Simulation summary

ScHf<sub>2</sub>V [No. 25] was studied in DFT-PBE, where its net spin moment equals 0.24 Bohr magnetons per atom.
Within DFT-PBE, TiV<sub>2</sub>NbO<sub>8</sub> [No. 65] (-1% [100] uniaxial strain) is found to have a net spin moment of 0.25 Bohr magnetons per atom.
Within r²SCAN+rVV10, MnCdC2O6 [R-3] (on the lattice of MnFeC2O6) is found to have a net spin moment of 0.50 Bohr magnetons per atom.
TiCo<sub>2</sub>Ta [No. 123] ([001], [110] shear strain component = +3.6%) was studied in DFT-PBE, where its net spin moment equals 0.00 Bohr magnetons per atom.
YCrO4 [I41/a] (+2% biaxial strain in the (001) plane, other dimensions held) was studied in SCAN, where its net spin moment equals 0.17 Bohr magnetons per atom.
A 2D sheet of chromium oxybromide was studied in DFT (r2SCAN), where its net spin moment equals 1.00 Bohr magnetons per atom.
Within WC, tetragonal dimanganese antimonide [No. 129] (remark: not the ground state) is found to have a net spin moment of 2.25 Bohr magnetons per atom. Measurements on it find a saturation moment per atom of 0.627 μB (tetragonal).
L10 NiFe [P4/mmm] (+0.5% biaxial strain in the (001) plane) was studied in DFT-PBE, where its net spin moment equals 1.63 Bohr magnetons per atom. Measurements on unstrained NiFe (alloy, Fm-3m) find a saturation moment per atom of 1.64 μB (magnetic induction).
Within DFT-PBE, TaVSe<sub>5</sub> [No. 6] is found to have a net spin moment of 0.10 Bohr magnetons per atom.
LiCaCrF<sub>6</sub> [No. 163] ([1-100], [0001] shear strain component = +4.5%) was studied in PBEsol+U, where its net spin moment equals 0.33 Bohr magnetons per atom.
Within LDA (VWN), FeNiB [No. 46] (+3.6% biaxial strain parallel to (001), zero out-of-plane strain) is found to have a net spin moment of 0.72 Bohr magnetons per atom.
Within DFT (r2SCAN), Na6Mn2FeO6 [C2/c] is found to have a net spin moment of 0.00 Bohr magnetons per atom.
Co<sub>3</sub>InN [No. 221] (alternating spin-up and spin-down (111) planes) was studied in DFT-PBEsol, where its net spin moment equals 0.00 Bohr magnetons per atom.
Within PBE+U, Cs<sub>2</sub>FeNiF<sub>6</sub> [No. 160] is found to have a net spin moment of 0.20 Bohr magnetons per atom.
Within DFT-PBE, PtNi<sub>5</sub> [No. 65] (alternating spin-up and spin-down (100) planes) (remark: doubtful: the run may have ended in a false, metastable or unconverged electronic or spin state) is found to have a net spin moment of 0.00 Bohr magnetons per atom.
Within DFT (r2SCAN), Rb<sub>2</sub>NiZn<sub>3</sub>F<sub>10</sub> [No. 2] is found to have a net spin moment of 0.12 Bohr magnetons per atom.
CoZn<sub>2</sub>Te<sub>3</sub> [No. 44] was studied in DFT-PBE, where its net spin moment equals 0.43 Bohr magnetons per atom.
A 2D sheet of VSn<sub>2</sub>PtS<sub>8</sub> (in-plane strain: +1.6%, biaxial) was studied in DFT (r2SCAN), where its net spin moment equals 0.08 Bohr magnetons per atom.
Within MS2, La2FeScO6 [P4/mmm] is found to have a net spin moment of 0.10 Bohr magnetons per atom.
Within DFT-PBE, Fe13Co3 [P4/mmm] (-3% biaxial strain in the (001) plane) is found to have a net spin moment of 2.34 Bohr magnetons per atom.
Within TPSS, PdCrO2 [C2/m] (+2% biaxial strain in the (001) plane) is found to have a net spin moment of 0.00 Bohr magnetons per atom.
V<sub>2</sub>Te<sub>3</sub> [No. 148] ((0001) plane strained biaxially by -2%) was studied in DFT-PBE, where its net spin moment equals 0.80 Bohr magnetons per atom.
Within LAK, NbMnPb [No. 189] (using the NbMnGe cell parameters) is found to have a net spin moment of 0.94 Bohr magnetons per atom.
TaVO4 [P-421m] (on the lattice of TaNbO4) was studied in DFT-PBEsol, where its net spin moment equals 0.33 Bohr magnetons per atom.